According to r²SCAN+D3(BJ), ordered SnS0.5Se1.5 in Cm (46% unlike-species pairs, Cm ordering) has a volume of 32 Å³/atom. According to EAM (force field), ZrPt6Ag in P4/mmm has a volume of 16 Å³/atom. According to rev-vdW-DF2, MoS2 (moly disulfide) in P-6m2 (under biaxial strain of +3% in the (0001) plane) has a volume of 19 Å³/atom. In the lab, unstrained MoS2 (R3m) shows a volume of 17.61 Å³/atom (diffraction). At the HSE06+D3(BJ) level, C14H22Cl2Cu2N4O2 in P-1 shows a volume of 9 Å³/atom. In experiments on C14H22Cl2Cu2N4O2 (P-1), the volume is 9.98 Å³/atom (293 K, diffraction). According to MACE-MPA-0 (machine-learned potential), LiAgGe2 in P-6m2 has a volume of 31 Å³/atom. According to DFT-r2SCAN, TaW2 in Fd-3m has a volume of 17 Å³/atom. According to DFT-r2SCAN, Co3Fe2Pt in P3m1 has a volume of 12 Å³/atom. According to DFT (LDA), H4PbPCl3 in R3 has a volume of 19 Å³/atom. At the DFT-r2SCAN level, Ni3In in P63/mmc shows a volume of 13 Å³/atom. At the EAM (force field) level, TiPt2Al in P4/mmm (-1% biaxial strain in the (001) plane) (remark: doubtful: it relaxed to a cell whose proportions differ from the given one's by over 8%) shows a volume of 15 Å³/atom. According to DFT (LDA), D022 VPt3 has a volume of 14 Å³/atom. In experiments on it, the volume is 14.36 Å³/atom (diffraction). According to DFT-PBEsol, K2FeSe2 in Ibam has a volume of 28 Å³/atom. According to r²SCAN+rVV10, PbSi9C2 in P3m1 has a volume of 19 Å³/atom. At the MACE-MPA-0 (machine-learned potential) level, MgAlInPbO6 in R3 shows a volume of 12 Å³/atom. According to rev-vdW-DF2, ZrTiSSe3 in Pm (under uniaxial strain of +1% in the [001] direction) has a volume of 23 Å³/atom. At the vdW-DF-cx level, La2Ag3Pd in Pmm2 shows a volume of 23 Å³/atom.